cubic Gd2O3 (space group Ia-3) / HSE06+D3 / magnetic moment 0.0 μB/atom
A15 V3Ir / r2SCAN / formation energy -0.6 eV/atom
alunite (KAl3(SO4)2(OH)6) / r2SCAN, Reuss's bound, as under hydrostatic pressure / bulk modulus 57 GPa
Ca3Cr2Si3O12 (space group Ia-3d) / BLYP / calculated least direct gap 2.31 eV
2H-MoSe2 / optB86b-vdW / formation energy -0.7 eV/atom [experimental value: formation enthalpy = -234.2 kJ/mol (powder, 298.15 K, fluorine-combustion calorimetry)]
spinel ZnCo2O4 / revPBE+D3 / highest phonon at Γ with LO-TO splitting 692 cm⁻¹
monoclinic Bi2CdS4 (space group C2/m) / revPBE+D3 / formation energy -0.5 eV/atom
perovskite KMgF3 (space group Pm-3m), at the r2SCAN geometry / r2SCAN with independent particles and r2SCAN's gap, at long wavelengths / refractive index 1.44 / birefringence 0.000 [experimental value: refractive index = 1.404 (at 632.8 nm)]